Computed values

monoclinic CaIr2In2 (P21/m); rMS-RPBEl; atomic volume 22.2 Å^3/atom
AgMn2GaTe4 (I-42m), on the lattice of AgCd2GaTe4; PBEsol; avg. NN distance rNN 2.722 Å; average nearest-neighbor distance at the 4-coordinate Mn site 2.748 Å
infinite-layer SrCuO2 (P4/mmm), at a pressure of 8 GPa; SevenNet-l3i5 (machine-learned potential); atomic volume 12.7 Å^3/atom
orthorhombic MgIrRuCoC (Pmmm); PBEsol; Debye temperature from elastic wave velocities 524.0 K
tetragonal Ba2InBi5 (I4mm), -2.4% strain applied along the [110] axis; PBEsol; mean ε_trans 1.042 %
rhombohedral PtCo2Ni2Si10 (R3m), at a pressure of 3 GPa; PBEsol; density of states N(E) averaged over approximately EF ± 0.4 eV 0.219 states/eV per atom
monoclinic Nb2Co7 (C2/m), at a pressure of 10 GPa; PET-OMat-S (machine-learned potential); atomic volume 11.5 Å^3/atom
Zn6Hg2S6TeSe (Imm2), +0.8% biaxial strain in the (001) plane; HSE06; maximum first-shell Te–neighbour separation r_max 2.606 Å; strain along the (001) plane normal -0.979 %
rhombohedral iron(II,III) sulfide (R-3m); rVV10+SOC (remark: doubtful); net magnetic moment μ 0.60 μB per atom; vs observed: Fe3S4 (Fd-3m): net moment 0.534 μB/atom (at 5 K, from the saturation magnetisation, on a powder of microcrystals)
tetragonal NaLaHf2O6 (P4/mmm); HSE06@PBE; calculated direct gap Eg,dir 5.599 eV
Cd4Sb2Se (I4/mmm); r²SCAN; theoretical density 6.195 g cm⁻³; avg. NN distance rNN 2.688 Å; a 5.411 Å; unit-cell edge length c 14.14 Å; average nearest-neighbor distance at the 6-coordinate Se site 2.692 Å
orthorhombic ScZr2Au3Al3 (Amm2); r²SCAN; density of states N(E) averaged over approximately EF ± 0.2 eV 0.371 states/eV per atom
Hg5ZnS2Te4 (P3m1); Stillinger-Weber (force field); atomic volume 29.6 Å^3/atom
Ba3YZn4 (P4/mmm); r²SCAN; density of states N(E) averaged over approximately EF ± 0.2 eV 0.753 states/eV per atom
orthorhombic ordered Mg0.5Zn0.5Se (Pmc21); PET-OMAD-S (machine-learned potential); B0 53 GPa
orthorhombic silver metasilicate (P212121), +1.5% equibiaxial strain in (001), other strain components zero; r²SCAN; effective mass of electrons 0.50 m0
Zr2Te (Cmcm), -3% biaxial strain in the (010) plane; r²SCAN; a 3.624 Å; b 14.96 Å; unit-cell edge length c 4.780 Å; theoretical density 7.947 g cm⁻³; avg. NN distance rNN 3.015 Å; d_min(Zr–first shell) 3.005 Å
orthorhombic Ru3CuAl4 (Pmmm); AM05; ΔHf -0.61 eV per atom
monoclinic BaBiO3 (C2/m), +3.6% shear strain between [010] and [100]; r²SCAN; ΔE vs. the undeformed cell 2.326 meV per atom; shearing stress (τ) 1.280 GPa
hexagonal strontium digallide (P6/mmm); PBEsol+D3(BJ) (remark: without LO-TO splitting); highest optical phonon frequency at Γ 238 1/cm
monoclinic Mg2Sn3O8 (C2/m), keeping the Mg2Ru3O8 lattice; HSE06; calculated direct gap Eg,dir 4.962 eV
monoclinic Sn2GeZnS4 (Pm); LDA (remark: doubtful: it includes the strain energy of another functional's geometry); ΔHf -0.61 eV per atom
tetragonal Sr2Pt3AuPb4 (P-4m2); MN15-L; density of states N(E) averaged over approximately EF ± 0.2 eV 0.499 states/eV per atom
monoclinic Pd2TeSeO6 (Cm), uniaxial [010] strain of +2%, laterally clamped; mBEEF; directionally averaged hole effective mass (harmonic mean) 2.391 m0
tetragonal Os8Al (I4/mmm), keeping the Fe8Al lattice; PBEsol; avg. NN distance rNN 2.380 Å; d_avg (Os site to first-shell neighbours) 2.535 Å
monoclinic Mg6STeSe4 (C2/m); PBEsol; calculated direct gap Eg,dir 1.578 eV
rhombohedral FrCrS2 (R-3m), up-up-down-down spin configuration; BLYP+U; net magnetic moment μ 0.00 μB per atom
hexagonal germanium (P63/mmc); LDA; density of states N(E) averaged over approximately EF ± 0.2 eV 0.441 states/eV per atom; mean Fermi velocity ⟨vF⟩ 12.68 10⁵ m/s
tetragonal NaLiBeGeSe4 (I-4), +0.5% strain applied along the [001] axis; HSE06; mean ε_trans -0.171 %
trigonal ZrTiSe2Te2 (P-3m1); PET-OMAD-S (machine-learned potential) (remark: doubtful: it includes the strain energy of another functional's geometry); ΔHf -0.97 eV per atom
Co2Cu5 (R-3m); PBEsol; a 2.493 Å; unit-cell edge length c 43.14 Å; theoretical density 9.344 g cm⁻³; avg. NN distance rNN 2.461 Å
orthorhombic Pd2AgAuZn (Cmcm); PBEsol; ΔHf -0.31 eV per atom